With r²SCAN, we obtain for pyrite-type SiO2 (Pa-3) (at 6 GPa) a volume of 7.2 Å³ per atom. Experiment gives SiO2 (P3121) at ambient pressure a volume of 12.56 Å³/atom (diffraction). With GGA-PBEsol, we obtain for ordered CdS0.25Te0.75 (Pmm2, No. 25) a volume of 31.5 Å³ per atom. With HSE, we obtain for CaRbSbI6 (P312, No. 149) (biaxially strained by -0.75% in the (0001) plane) a volume of 49.6 Å³ per atom. With HSE, we obtain for MoSi2-type PdTi2 (biaxially strained by +0.75% in the (110) plane) a volume of 16.0 Å³ per atom. As measured, unstrained PdTi2 (I4/mmm) has a volume of 16.00 Å³/atom (diffraction).